{"compound": "RhSi", "space_group": "P21/c", "system": "(010) surface, 4.6 Å film", "method": "RPBE", "density of states within about 0.4 eV of the Fermi level [states/eV per atom]": 0.397}
{"compound": "TiV4Si3", "space_group": "I4/mcm", "system": "(101)-oriented surface, 8.5 Å slab", "method": "PBE", "work function [eV]": 4.2}
{"compound": "ordered Si0.5Ge0.5O2", "space_group": "Cmmm", "system": "Ga-on-Ge substitution (Ga_{Ge}), 12.5% Ga doping, -2.25% biaxial strain in the (001) plane ({001} in the parent tetragonal cell)", "method": "AM05", "calculated widest gap near the Fermi level [eV]": 3.090, "calculated gap between filled and empty levels [eV]": 0.000}
{"compound": "Ga5AlN5P", "space_group": "R3", "method": "HSE06", "calculated widest gap near the Fermi level [eV]": 2.694, "calculated gap between filled and empty levels [eV]": 2.694}
{"compound": "Pd2InSb", "system": "(100)-oriented slab, thickness ≈ 8 Å, indices referred to the ordered cell", "method": "WC", "calculated band gap [eV]": 0.0}
{"compound": "YTiO3", "space_group": "R3c", "method": "PBE", "volume [Å³/atom]": 12, "expt.": "YTiO3 (Pnma): volume = 11.47 Å³/atom (127 K, diffraction)"}
{"compound": "MgGaAlO4", "space_group": "Imma", "system": "Sb-on-Mg substitution (Sb_{Mg}), 1/4 substitution", "method": "PBE", "substitution energy [eV]": 7.0}
{"compound": "CuPt-type In0.5Al0.5P", "system": "(11-20)-oriented surface, 6.1 Å slab", "method": "PBE", "electron affinity [eV]": 4.8}